Computed values

Compound	Space group	Case	Method	Remark	Result	observed
LiInO2	P4/nmm	+1.5% biaxial strain in the (001) plane	PBE+D3(BJ)	-	volume 11.8 Å³/atom	-
HfNiGe2	Pmc2_1	+1.5% biaxial strain in the (001) plane, other dimensions held	DFT (PBE)	-	density of states within about 0.2 eV of the Fermi level 0.572 states/eV per atom; energy relative to the unstrained cell 5.791 meV/atom; mean in-plane stress, positive in tension 3.636 GPa	-
TaNb2VO10	Pm	+1.2% uniaxial strain along [010]	DFT (PBE)	-	lattice constant a 3.990 Å; lattice constant b 3.838 Å; lattice constant c 12.68 Å; density 4.940 g/cm³; mean distance to the nearest neighbour 1.835 Å; shortest distance from Ta to its first shell of neighbours 1.846 Å	-
Sc5Al2Sb7	C2/m	-	r2SCAN meta-GGA	-	mean distance from the Sb site to its 6 nearest neighbours 2.935 Å	-
TiVO4	Cmmm	+1.5% uniaxial strain along [001]	DFT (PBE)	-	density of states within about 0.2 eV of the Fermi level 0.557 states/eV per atom; spin polarisation near the Fermi level 99.93 %; largest spin moment on one atom 0.957 μB; energy relative to the unstrained cell 2.673 meV/atom; uniaxial stress, positive in tension 5.114 GPa	-
Ag	Im-3m	-	DFT (PBEsol)	-	density of states within about 0.2 eV of the Fermi level 0.279 states/eV per atom; mean Fermi velocity 13.76 10⁵ m/s; energy relative to the R-3m structure 30.54 meV/atom	-
LiZnH2	P4/mmm	-	r2SCAN meta-GGA	-	volume 9.1 Å³/atom	-
Cu2S	Pn-3m	-	revPBE	-	bulk modulus 56 GPa	-
cubic ZnS	-	-	Stillinger-Weber (force field)	-	energy relative to the P63mc structure -0.01 meV/atom	-
Mn	Im-3m	-	optB88-vdW	not the ground state	volume 10.8 Å³/atom	Mn (I-43m): volume = 12.21 Å³/atom (298 K, diffraction)
In4Se3S	-	2D sheet	PW91	-	calculated smallest direct gap 1.635 eV	-
Si2CN4	Aea2	-	GFN1-xTB (tight binding)	-	volume 14.3 Å³/atom	-
Na3AlF6	Fm-3m	-	DFT (PBEsol)	-	calculated band gap 5.93 eV	-
SbVC2	-	2D sheet, +2.4% biaxial strain in its plane	DFT (PBE)	-	calculated band gap 0.53 eV	-
CuFeSe2	P3m1	-0.75% biaxial strain in the (0001) plane	DFT (PBEsol)	-	calculated band gap 0.00 eV	-
AlGa	P4/mmm	at 2 GPa	MACE-MPA-0 (machine-learned potential)	without LO-TO splitting	highest zone-center phonon frequency 235 cm-1	-